First-principles data

According to HSE06@PBE, a (110)-oriented slab of ZrSnS₄ (around 8 Å thick, {100} surface in the parent cubic setting) has a computed energy gap of 1.9 eV. According to HSE06@PBE, the (10-10) surface of wurtzite ZnO (P63mc) (14.0 Å film) has an electron affinity (EA) of 4.8 eV. Experimentally, the (10-10) surface of ZnO (P63mc) has an electron affinity of 4.6 eV ((10-10) face). According to PBE, ordered NaTa₀.₅Nb₀.₅O₃ (R3, no. 146) has an atomic volume of 13 Å³/atom. According to LDA (VWN), the (001) surface of WMo (Imma) (13.3 Å film) (remark: doubtful: it includes the strain energy of another functional's geometry) has a surface energy γ of 3.4 J m⁻². At the PET-OMAD-S (machine-learned potential) level, a neutral vacancy on the C sublattice (site 2 of 4) in MgHfOs₂C₄ (P4mm, no. 99) (relative to the pure elements, supercell of 32 atoms) shows a formation enthalpy of 0.2 eV. According to WC, a (110)-oriented slab of AuGaAl (thickness ≈ 11 Å, Sn substituted for the outermost Al) has an electron work function of 4.4 eV. According to r2SCAN, CdAl₂Se₄ (C2, no. 5) has a unit-cell parameter a of 8.232 angstrom, a cell length b of 10.76 angstrom, a c-axis lattice parameter of 5.822 angstrom, a crystallographic density Dx of 4.392 g/cm3, a mean distance to the closest neighbouring atom of 2.436 angstrom and an average bond length from Al to its 4 closest atoms of 2.399 angstrom. When CdAl2Se4 (tetragonal, chalcopyrite type, I-4) is measured, the density is 4.54 g/cm³ (calculated from X-ray cell). At the SevenNet-l3i5 (machine-learned potential) level, a (100)-oriented surface of ordered Ge₀.₅Si₀.₅O₂ (Pmn2₁, no. 31) (film thickness 4.2 Å) shows a surface energy γ of 1.9 J m⁻². According to PBEsol, Hf₂NbTi₂C₅ (Imm2, no. 44) has a ΔHf of -0.9 eV per atom. According to PBEsol+D3(BJ), a (110)-oriented surface of zinc blende GaN (F4̄3m, no. 216) (film thickness 9.5 Å) (remark: doubtful: it includes the strain energy of another functional's geometry) has a surface energy γ of 2.5 J m⁻². At the PBEsol level, ordered Al₀.₅Ga₀.₅N (P4̄m2, no. 115) shows an atomic volume of 11 Å³/atom. According to r2SCAN+rVV10, a neutral O vacancy (site 8 of 10) in Ta3NbO10 (Pm) (28-atom cell, from the pure elements) (remark: doubtful: it includes the strain energy of another functional's geometry) has a formation enthalpy of 6.4 eV. At the HSE06@PBE level, a (110)-oriented surface of cubic TlI (film thickness 14.9 Å) shows an electron affinity (EA) of 3.6 eV. When TlI (Cmcm) is measured, the electron affinity is 3 eV (p-type). According to PBEsol, a (110)-oriented surface of Li₂AuGa (F4̄3m, no. 216) (film thickness 4.4 Å) has a DOS within ~0.2 eV of EF of 0.286 states/eV per atom. According to r2SCAN+D3(BJ), Sb₆Se₂Te₇ (C2/m, no. 12) has a unit-cell parameter a of 7.305 angstrom, a cell length b of 12.68 angstrom, a c-axis lattice parameter of 10.48 angstrom, a crystallographic density Dx of 6.249 g/cm3, a mean distance to the closest neighbouring atom of 2.918 angstrom and a β angle of the conventional unit cell of 102.7 degrees. According to EAM (force field), a (100)-oriented surface of NiAl₂ (C2/m, no. 12) (film thickness 12.6 Å) has a surface energy γ of 1.6 J m⁻². According to PET-MAD-S 1.6 (machine-learned potential), AgLiH₄N₂ (Fdd2, no. 43) (remark: doubtful: it relaxed to a cell whose proportions differ from the given one's by over 8%) has a ΔHf of -0.2 eV per atom. According to r2SCAN, a neutral N interstitial in rock-salt TiN (Fm-3m) (32-atom cell) has a DOS within ~0.4 eV of EF of 0.380 states/eV per atom. According to PBE, rock salt SrO has a unit-cell parameter a of 5.196 angstrom, a crystallographic density Dx of 4.908 g/cm3, a mean distance to the closest neighbouring atom of 2.598 angstrom and an average bond length from Sr to its 6 closest atoms of 2.598 angstrom. Experiment gives it a = 5.14 Å and a density of 5.1 g/cm³ (rock-salt). According to PBE, TaSiC₂ (P3m1, no. 156) has a ΔHf of 0.0 eV per atom. According to PET-MAD-S 1.6 (machine-learned potential), Ta3W2C5 (Immm) has a highest Gamma-point phonon wavenumber of the calculated cell of 638.5 cm⁻¹. At the GFN1-xTB (tight binding) level, InN (F4̄3m, no. 216) shows a highest Gamma-point phonon wavenumber of the calculated cell of 425.5 cm⁻¹. At the PBE level, Ca₂SnO₄ (Pbam, no. 55) shows a highest Gamma-point phonon wavenumber of the calculated cell of 580.5 cm⁻¹. According to PBE+D3(BJ), a substitutional Bi impurity at the Mo site in NbMoS₂Se₂ (P6̄m2, no. 187) (sublattice concentration 1/4) has a unit-cell parameter a of 3.373 angstrom, a c-axis lattice parameter of 12.12 angstrom, a mean dopant–neighbour distance over the 6 closest atoms of 2.783 angstrom and a volume change per atom of 4.375 %.